Formula	Symmetry	lab value	Method	Remark	Calculated E_gap [eV]
AgRbPS₃	C2/m, no. 12	-	hybrid DFT (HSE06)	-	2.71
CsRbSnF4	I4mm	-	hybrid DFT (HSE06)	-	4.43
Ru₂ZnBa₃O₉	P-3m1, no. 164	-	hybrid DFT (HSE06)	-	2.55
AgF₂	Pbcn, no. 60	AgF2 (alpha-AgF2, Pbca): band gap = 2.2 eV (ceramic, spectroscopic ellipsometry)	hybrid DFT (HSE06)	-	2.61
BaAu2Br8	I422	-	hybrid DFT (HSE06)	-	1.69
AlLiKRbF₆	R-3m, no. 166	-	hybrid DFT (HSE06)	-	9.85
TiNiZnO₄	P4₁22, no. 91	-	hybrid DFT (HSE06)	-	3.87
Tl2Zr(BO3)2	R-3m	-	hybrid DFT (HSE06)	-	4.78
FeTlNa₂F₆	R3, no. 146	-	r2SCAN+U	-	3.26
RhScCa₂O₆	P2₁/c, no. 14	-	DFT (r2SCAN)	-	0.00
Cu₄Y₈SrBa₃O₂₀	Pm, no. 6	-	hybrid DFT (HSE06)	-	3.59
LiTb2FeO6	R-3	-	hybrid DFT (HSE06)	4f levels left out	2.61